Volume, by material and method

AuCd3 (P63cm)
- calculated, r2SCAN+rVV10: 20.38 Å³/atom
- calculated, r2SCAN meta-GGA: 20.83 Å³/atom
- expt.: 20.38 Å³/atom (diffraction)

ErRh4B4 (I41/acd)
- calculated, r2SCAN meta-GGA: 11.5 Å³/atom
- expt.: 11.45 Å³/atom (diffraction)

Sc2(SeO3)3·3H2O (R3c)
- calculated, r2SCAN meta-GGA: 12.2 Å³/atom
- expt.: 12.14 Å³/atom (diffraction)

C6H5CuOS (P212121)
- calculated, r2SCAN+rVV10: 10.12 Å³/atom
- expt.: 10.59 Å³/atom (diffraction)

AgNi3(HPO4)2(PO4) (C2/c)
- calculated, r2SCAN+U: 10.05 Å³/atom
- expt.: 10.13 Å³/atom (293 K, diffraction)

MoF3 (R-3c)
- calculated, HSE06 hybrid DFT: 15.73 Å³/atom
- calculated, CHGNet 0.3.0 (machine-learned potential): 16.42 Å³/atom
- calculated, r2SCAN meta-GGA: 14.19 Å³/atom
- calculated, r2SCAN+U: 14.18 Å³/atom
- calculated, DFT (PBEsol): 14.74 Å³/atom
- calculated, r2SCAN+U+rVV10: 13.54 Å³/atom
- calculated, DFT (PBE): 13.91 Å³/atom
- calculated, r2SCANh: 14.17 Å³/atom
- expt.: 14.10 Å³/atom (diffraction)

Mn(BH4)2 (I41/acd)
- calculated, r2SCAN meta-GGA: 8.02 Å³/atom
- expt.: 8.51 Å³/atom (295 K, diffraction)

C10H6N2S2 (C2/c)
- calculated, r2SCAN+rVV10: 10.79 Å³/atom
- expt.: 11.16 Å³/atom (150 K, diffraction)

mullite-type Bi2Fe4O9
- calculated, DFT (PBEsol): 13.17 Å³/atom
- calculated, BLYP: 14.56 Å³/atom
- calculated, DFT (PBE): 13.96 Å³/atom
- calculated, PBE0: 13.66 Å³/atom
- calculated, r2SCAN meta-GGA: 13.55 Å³/atom
- calculated, AM05: 13.35 Å³/atom
- calculated, DFT-LDA: 11.82 Å³/atom
- calculated, rVV10: 13.83 Å³/atom
- expt.: 13.43 Å³/atom (diffraction)
- expt.: 13.34 Å³/atom (diffraction)

Y7C2NI12 (P-1)
- calculated, r2SCAN+rVV10: 34.31 Å³/atom
- expt.: 34.07 Å³/atom (diffraction)

C8H9NO3 (P21)
- calculated, r2SCAN+rVV10: 8.99 Å³/atom
- expt.: 9.57 Å³/atom (193 K, diffraction)

C2H3ClCu2N4S (C2/c)
- calculated, r2SCAN+rVV10: 12.67 Å³/atom
- expt.: 13.33 Å³/atom (296 K, diffraction)

orthorhombic FeTe2
- calculated, PBE0: 21.22 Å³/atom
- calculated, PET-OMat-S (machine-learned potential): 21.26 Å³/atom
- calculated, DFT (PBE): 21.36 Å³/atom
- calculated, mBEEF: 20.55 Å³/atom
- calculated, HSE06 hybrid DFT: 21.2 Å³/atom
- calculated, revPBE+D3: 20.2 Å³/atom
- calculated, r2SCAN meta-GGA: 21.19 Å³/atom
- calculated, DFT (PBEsol): 20.37 Å³/atom
- expt.: 21.44 Å³/atom (diffraction)

TlGeS2 (Pnma)
- calculated, r2SCAN+rVV10: 25.37 Å³/atom
- calculated, r2SCAN meta-GGA: 26.66 Å³/atom
- expt.: 25.56 Å³/atom (diffraction)

Ni3Te2 (P21/m)
- calculated, r2SCAN+rVV10: 16.98 Å³/atom
- calculated, SevenNet-l3i5 (machine-learned potential): 17.49 Å³/atom
- calculated, DFT (PBE): 17.72 Å³/atom
- calculated, PET-MAD-S 1.6 (machine-learned potential): 17.24 Å³/atom
- calculated, MACE-MPA-0 (machine-learned potential): 17.49 Å³/atom
- calculated, r2SCAN meta-GGA: 17.33 Å³/atom
- calculated, revPBE: 17.87 Å³/atom
- calculated, DFT (PBEsol): 16.64 Å³/atom
- expt.: 17.41 Å³/atom (diffraction)

K2PaF7 (C2/c)
- calculated, r2SCAN meta-GGA: 15.26 Å³/atom
- calculated, r2SCAN+rVV10: 14.85 Å³/atom
- expt.: 15.15 Å³/atom (100 K, diffraction)
- expt.: 15.44 Å³/atom (diffraction)